First-principles data

Task: estimate the GGA-PBE result for a (100) slab of FeTl2GeTe4 in I-42m (12.3-Å-thick slab).
Answer: magnetic moment 0.5 μB/atom

Q: What does LAK give for CrRbKF6 in F-43m?
A: The magnetic moment is 0.2 μB/atom.

Q: What does LDA (VWN) give for a (111) slab of L12 FePd3 (6.6-Å-thick slab)?
A: The magnetic moment is 1.0 μB/atom.

Q: What does vdW-DF-cx give for a (110) slab of CuAu-type PtNi (17.1-Å-thick slab)?
A: The magnetic moment is 0.5 μB/atom.

Q: What does GGA-PBEsol give for the (001) surface of CrFe2 in Fmmm (5.9 Å film) (remark: not the ground state)?
A: The magnetic moment is 1.2 μB/atom.

Q: What does GGA-PBE give for a (110) slab of NiFe4 in I4/m (4.5-Å-thick slab)?
A: The magnetic moment is 2.5 μB/atom.

Q: What does r²SCAN give for L10 FeNi?
A: The magnetic moment is 1.8 μB/atom.
Experiment gives FeNi (alloy, Fm-3m) a saturation moment per atom of 1.64 μB (magnetic induction).

Task: estimate the GGA-PBE result for FeCo3PtNi3 in P-4m2.
Answer: magnetic moment 1.2 μB/atom

Q: What does GGA-PBE give for a (110) slab of CoHfSi in F-43m (4.1-Å-thick slab)?
A: The magnetic moment is 0.0 μB/atom.

Q: What does LDA give for a (110) slab of NiFeB in Fmmm (5.3-Å-thick slab)?
A: The magnetic moment is 0.8 μB/atom.

Task: estimate the r²SCAN result for 1T-FeCl2.
Answer: magnetic moment 1.3 μB/atom
Measurements on FeCl2 (R-3m) find a saturation moment per atom of 1.467 μB (single crystal, in a saturating field, 4.2 K, saturation magnetisation above the metamagnetic transition).

Q: What does r²SCAN give for Co2Mg in P6_3/mmc?
A: The magnetic moment is 1.0 μB/atom.

Q: What does BLYP give for a sheet of MnPS3 (remark: not the ground state)?
A: The magnetic moment is 0.9 μB/atom.

Task: estimate the GGA-PBEsol result for a (100) film of IrCo2Ni (about 10 Å thick ({100} on the underlying tetragonal axes), with Pt for the outermost Co).
Answer: magnetic moment 1.0 μB/atom

Task: estimate the WC result for a (100) slab of CoFe2Mn2 in C2/m (11.5-Å-thick slab).
Answer: magnetic moment 2.1 μB/atom

Task: estimate the GGA-PBE result for a (110) slab of fcc Co (5.0-Å-thick slab).
Answer: magnetic moment 1.7 μB/atom

Q: What does PBE+D3(BJ) give for a sheet of VSnS4 in C2/m (1 layer)?
A: The magnetic moment is 0.1 μB/atom.

Q: What does r2SCAN+rVV10 give for a (110) film of MnNi2Si (about 8 Å thick)?
A: The magnetic moment is 1.2 μB/atom.

Q: What does BLYP give for Ni2Pd2PtCoFe6 in Cm?
A: The magnetic moment is 1.6 μB/atom.

Task: estimate the LDA result for the (010) surface of TaTiO4 in Cmmm (10.2 Å film).
Answer: magnetic moment 0.1 μB/atom

Task: estimate the GGA-PBEsol result for a (001) slab of MnTe2 in Pa-3 (6.3-Å-thick slab).
Answer: magnetic moment 1.0 μB/atom

Q: What does r²SCAN give for a (001) slab of perovskite ScGdO3 (5.4-Å-thick slab)?
A: The magnetic moment is 1.4 μB/atom.

Task: estimate the GGA-PBE result for a (001) slab of CoFe4 in I4/mmm (14.3-Å-thick slab).
Answer: magnetic moment 2.5 μB/atom

Q: What does GGA-PBE give for a nanosheet of Cr2SnSiSe6?
A: The magnetic moment is 0.6 μB/atom.

Q: What does optB88-vdW give for a (001) slab of Ni2Fe in P2/m (18.1-Å-thick slab)?
A: The magnetic moment is 1.3 μB/atom.

Q: What does r²SCAN give for a (101) slab of Co2SrAs2 in I4/mmm (7.4-Å-thick slab)?
A: The magnetic moment is 0.1 μB/atom.

Q: What does WC give for MoVTa2O6 in R3?
A: The magnetic moment is 0.3 μB/atom.

Task: estimate the GGA-PBE result for CoNiPd2 in Pmm2.
Answer: magnetic moment 0.8 μB/atom

Q: What does GGA-PBE give for the (110) surface of MnCuZn2 in P4/mmm (7.7 Å film)?
A: The magnetic moment is 0.8 μB/atom.

Task: estimate the GGA-PBE result for the (111) surface of L12 Fe3Pt in Pm-3m (6.4 Å film).
Answer: magnetic moment 2.3 μB/atom

Q: What does TPSS give for a nanosheet of Cr2Se2Te in R3m (3 ML)?
A: The magnetic moment is 1.2 μB/atom.

Q: What does r2SCAN+rVV10 give for a nanosheet of CrOBr in Pmmn (2 ML)?
A: The magnetic moment is 1.0 μB/atom.